First-principles data

At the r²SCAN+U fit to orders, mean field level, NaMnCrBr6 (#216) (transition: Curie) shows a Curie temperature TC in the mean-field approximation (energy-mapping method) of 376 K.
According to DFT-HSE06, BaBe2N2 (#140) has a HSE06 bulk modulus of 106 GPa, an elastic shear modulus μ at the HSE06 level of 65 GPa and an elastic modulus E at the HSE06 level of 162 GPa.
At the DFT-PBEsol level, LaPd2Al2 (#129) shows an E_form of -0.8 eV per atom.
At the DFT-r2SCAN level, Y2Ti2O5Se2 (#139) shows a net magnetic moment μ of 0.0 Bohr magnetons per atom.
At the DFT-r2SCAN level, CsTl2F3 (P31) shows a mean atomic volume of 26 Å³/atom.
According to vdW-DF3-opt2, tolovkite (IrSbS) has a mean atomic volume of 19 Å³/atom. In experiments on IrSbS (Pca21), the volume is 18.23 Å³/atom (diffraction).
At the DFT-r2SCAN level, GdMgZn2 (#225) shows an E_form of -0.3 eV per atom.
According to DFT-PBE, W2Os5AlB2 (P4/mbm) has a mean atomic volume of 13 Å³/atom.
At the DFT-PBE level, NaMgAs (P4/nmm) shows a mass per unit volume of 2.89 g/cc, a formation energy with respect to competing phases of -89 meV per atom and a cohesive energy Ec of 2.49 eV per atom.
According to DFT-r2SCAN, V3N (I-42m) has an E_form of -0.5 eV per atom.
According to DFT-r2SCAN, K2Ni3S4 (#70) has a net magnetic moment μ of 0.0 Bohr magnetons per atom.
At the PBE0 level, bradleyite (Na3Mg(CO3)(PO4)) shows a theoretical energy band gap of 7.2 eV.
At the DFT-r2SCAN level, NiRh (P-6m2) shows a mean atomic volume of 13 Å³/atom.
At the r²SCAN+rVV10 level, CsTlTe2 (I4/mcm) shows an E_form of -0.7 eV per atom.
According to r²SCAN+U, Li2Cr3RuO8 (#212) has a mean atomic volume of 10 Å³/atom.
At the DFT-r2SCAN level, Mn2SeI2 (#119) shows a mass per unit volume of 4.32 g/cc, a formation energy with respect to competing phases of 15 meV per atom and a cohesive energy Ec of 3.16 eV per atom.
According to DFT-PBE, Mn2Fe3ZnGe2 (#160) has a net magnetic moment μ of 0.2 Bohr magnetons per atom.
According to DFT-r2SCAN, LiMn2CuP2 (P4222) has a maximum local magnetic moment of 3.79 μ_B, a saturation magnetization of 0.00 T and a min(E_non-FM) − EFM of -438 meV per magnetic atom.
According to DFT-r2SCAN, TiAuAl (#194) has a bulk modulus B0 of 137 GPa.
According to r²SCAN+D4, YCuS2 (P21/c) has a mass per unit volume of 4.90 g/cc and a formation energy with respect to competing phases of -18 meV per atom.
At the DFT-PBE level, CdI3Br (#70) shows a mean atomic volume of 143 Å³/atom.
According to r²SCAN+U, HgMn3O6 (#10) has a maximum local magnetic moment of 2.87 μ_B, a saturation magnetization of 0.87 T, an absolute value of the spin polarization at EF of 89 % and a min(E_non-FM) − EFM of 8 meV per magnetic atom.
According to r²SCAN+rVV10, CdGa2GeAs4 (#121) has a mean atomic volume of 24 Å³/atom.
At the r²SCAN0 level, YGaF6 (Fm-3m) shows a theoretical direct gap Eg^dir of 10.41 eV, a mass per unit volume of 3.44 g/cc and a formation energy with respect to competing phases of 40 meV per atom.
According to r²SCAN+rVV10, KBe2F5 (#150) has a mean atomic volume of 12 Å³/atom.
According to DFT-r2SCAN, Mn4CSe2 (#98) has a mean atomic volume of 18 Å³/atom.
At the PBEsol+DMFT on the frontier bands at 600 K, paramagnetic level, LiTiP2S6 (#5) (kelvin: 600) shows a theoretical electronic gap of the paramagnetic phase from dynamical mean-field theory applied to the frontier bands of 1.0 eV, a long-lived local moment along one axis from paramagnetic DMFT on the frontier bands of 1 μ_B and an instantaneous local magnetic moment along one axis from DMFT on the frontier bands of 1 μ_B.
According to TASK, Li2ZnO2 (P21/m) has a theoretical TASK band gap indirectness (E_dir − Eg) of 0.29 eV.
According to DFT-HSE06, Nd(OH)2Cl (#11) (remark: 4f levels left out) has a theoretical energy band gap of 6.5 eV.
At the DFT-PBE level, Rb2CaMgF6 (#225) shows an E_form of -3.4 eV per atom.
According to DFT-r2SCAN, Sc2RuCd (#123) has a mean atomic volume of 19 Å³/atom.
According to DFT-r2SCAN, YZnGa (#186) has a mass per unit volume of 6.21 g/cc, a cohesive energy Ec of 3.49 eV per atom and a DOS at the Fermi level of 0.12 per eV per atom.